First-principles data

formula & symmetry & system & method & remark & result & experiment \\
\hline
hexagonal CSi & P63/mmc & - & non-SCC DFTB (tight binding) & - & average volume per atom 11.5 Å3/atom & CSi (R3m): volume = 10.33 Å³/atom (diffraction) \\
hexagonal B2Ti & P6/mmm & on the lattice of HfB2 & DFT (PBEsol) & - & mean nearest-neighbor separation 2.039 Å; ⟨d⟩ from the Ti site to its 12 NNs 2.502 Å & - \\
orthorhombic AlGaNP & Pmm2 & +1.5% uniaxial strain along [100] & DFT (PBEsol) & - & lattice parameter a 3.541 Å; lattice constant b 3.530 Å; cell parameter along the c axis 4.851 Å; calculated density 3.881 g/cm3; mean nearest-neighbor separation 2.071 Å; min. Al–1NN distance 1.972 Å & - \\
orthorhombic BiK2NbO6 & Pmm2 & - & DFT (PBEsol) & - & formation enthalpy -1.86 eV/atom & - \\
tetragonal NbO4Y & I-4m2 & +1% uniaxial strain along [110] & DFT (PBEsol) & - & average strain perpendicular to the loading direction -0.424 % & - \\
trigonal Cu2GaO4Sc & P-3m1 & at 12 GPa & DFT (PBEsol) & - & static k value 11.3 & - \\
cubic AsB & - & - & GW (G0W0 from PBE) & - & computed minimum direct band gap 4.080 eV & smallest direct gap = 4.12 eV (298 K, ellipsometry) \\
LaFeCu4In & R-3m & - & DFT (PBE) & - & net magnetization 0.00 μB per atom & - \\
rhombohedral Al4NiRu & R-3m & - & DFT (r2SCAN) & - & calculated density 4.703 g/cm3; mean nearest-neighbor separation 2.464 Å; lattice parameter a 4.035 Å; cell parameter along the c axis 20.11 Å; ⟨d⟩ from the Al site to its 10 NNs 2.716 Å & - \\
Hf3ZrO8 & Pm-3m & - & PBE+U & - & effective mass of electrons 0.89 m_0 & - \\
GaP & R-3m & - & DFT (PBEsol) & - & lattice parameter a 3.830 Å; cell parameter along the c axis 19.07 Å; calculated density 4.141 g/cm3; mean nearest-neighbor separation 2.287 Å; min. Ga–1NN distance 2.369 Å; longest Ga–neighbour distance in the first coordination sphere 2.449 Å & GaP (F-43m): density = 4.129 g/cm³ (300 K) \\
hexagonal MoN2Ta & P63/mmc & -0.75% biaxial strain in the (10-10) plane & MACE-MPA-0 (machine-learned potential) & - & strain energy 2.541 meV/atom; mean in-plane stress (negative in compression) -5.155 GPa & - \\
monoclinic AsIn2P & Cm & +0.8% biaxial strain in the (001) plane & DFT (LDA) & - & computed band gap 0.00 eV & - \\
orthorhombic AsGaIn3Sb3 & Amm2 & - & DFT (PBE) & - & formation enthalpy -0.13 eV/atom & - \\
delta-NW & - & +2% biaxial strain in the (0001) plane & PET-MAD-S 1.6 (machine-learned potential) & without LO-TO splitting & maximum zone-center phonon frequency (no LO-TO splitting) 422 1/cm & - \\
tetragonal KLaO6Ti2 & P4/mmm & - & hybrid DFT (HSE06) & doubtful: it includes the strain energy of another functional's geometry & ΔE relative to the Amm2 configuration 21.57 meV/atom & - \\